Computed values

PtGeO3 [Cc] / MACE-MPA-0 (machine-learned potential) / formation energy: -0.91 eV/atom
Pd5Pt3Se8 [P1] / DFT (r2SCAN) (remark: doubtful: it includes the strain energy of another functional's geometry) / formation energy: -0.39 eV/atom
HfZrTi2O8 [Pmmm] / DFT-PBE / formation energy: -3.21 eV/atom
Ga5N2PAs2 [Cm] / LAK (remark: doubtful: it includes the strain energy of another functional's geometry) / formation energy: -0.36 eV/atom
Ga3Al2PAs4 [Cm] / DFT (r2SCAN) (remark: doubtful: it includes the strain energy of another functional's geometry) / formation energy: -0.53 eV/atom
Pt3Pd3SiGe2 [P-6] / PET-OMat-S (machine-learned potential) / formation energy: -0.56 eV/atom
SnSSe [P-3m1] / MACE-MPA-0+D3(BJ) (machine-learned potential) / formation energy: -0.47 eV/atom
Pt2GeSi [Pmma] / DFT (LDA) (remark: doubtful: it includes the strain energy of another functional's geometry) / formation energy: -0.46 eV/atom
HfSnS4 [Imma] / optB88-vdW (remark: doubtful: it includes the strain energy of another functional's geometry) / formation energy: -1.08 eV/atom
KAg2AsO4 [I-42m] / DFT-PBEsol / formation energy: -1.01 eV/atom
gamma-GaSe, sheet, 1 layer / r2SCAN+D3(BJ) / formation energy: -0.63 eV/atom
NiPdGe [P-62m] / DFT (r2SCAN) (remark: doubtful: it includes the strain energy of another functional's geometry) / formation energy: -0.29 eV/atom
Cd3STe2 [P31m] / PET-OMat-S+D3(BJ) (machine-learned potential) / formation energy: -0.44 eV/atom
NbWSe4 [Cm] / PET-OMAD-S (machine-learned potential) (remark: doubtful: it includes the strain energy of another functional's geometry) / formation energy: -0.75 eV/atom
WTiO4 [I-4m2] / DFT-PBE (remark: doubtful: it includes the strain energy of another functional's geometry) / formation energy: -2.38 eV/atom
MgZn5O6 [P-3m1] / optB88-vdW / formation energy: -1.80 eV/atom
AlInGa4As6 [C222] / rSCAN (remark: doubtful: it includes the strain energy of another functional's geometry) / formation energy: -0.46 eV/atom
Li4Ta3NbO12 [R3] / optB88-vdW (remark: doubtful: it includes the strain energy of another functional's geometry) / formation energy: -3.08 eV/atom
Al3InSb4 [P-43m] / DFT (r2SCAN) / formation energy: -0.25 eV/atom
CaHgF4 [Cmmm] / PBE+D3 / formation energy: -2.81 eV/atom
MgO [F-43m] / r2SCAN+D4 (remark: doubtful: it includes the strain energy of another functional's geometry) / formation energy: -2.92 eV/atom; vs experiment: MgO (Fm-3m): formation enthalpy = -600 kJ/mol, or -3.11 eV/atom (powder, tabulated experimental enthalpy)
Ge4SeS3, sheet / MACE-MPA-0 (machine-learned potential) / formation energy: -0.23 eV/atom
PtSeTe [P3m1] / rev-vdW-DF2 (remark: doubtful: it includes the strain energy of another functional's geometry) / formation energy: -0.30 eV/atom
WMoSeTe2S [P3m1] / DFT-PBEsol (remark: doubtful: it includes the strain energy of another functional's geometry) / formation energy: -0.39 eV/atom
BaTaNO2 [P4/mmm] / DFT-PBE / formation energy: -2.39 eV/atom
GeIn2Te4 [R-3m] / optB88-vdW (remark: doubtful: it includes the strain energy of another functional's geometry) / formation energy: -0.21 eV/atom
BAs [Fmm2] / rVV10 / formation energy: 0.41 eV/atom
ZrTiSi2 [Pmn21] / DFT-PBE (remark: doubtful: it includes the strain energy of another functional's geometry) / formation energy: -0.84 eV/atom
TaNbC2 [P-6m2] / DFT-PBE (remark: doubtful: it includes the strain energy of another functional's geometry) / formation energy: -0.24 eV/atom
BaZrTe6 [Amm2], sheet, 1 layer / vdW-DF-cx (remark: doubtful: it includes the strain energy of another functional's geometry) / formation energy: -0.65 eV/atom
HgSnSe3 [P3m1] / PBE+D3(BJ) / formation energy: -0.17 eV/atom
ZnHfO3 [R3c] / DFT (r2SCAN) (remark: doubtful: it includes the strain energy of another functional's geometry) / formation energy: -2.86 eV/atom